1. cubic Co (111) [#225], 12.2 Å thin film: DFT (PBE) work function 4.98 eV; vs measured: Co (fcc, Fm-3m): work function 5 eV
2. cubic InN [#216]: DFT (PBEsol) mean atomic volume 15.4 A^3/atom; vs measured: InN (P63mc): volume 15.39 Å³/atom (diffraction)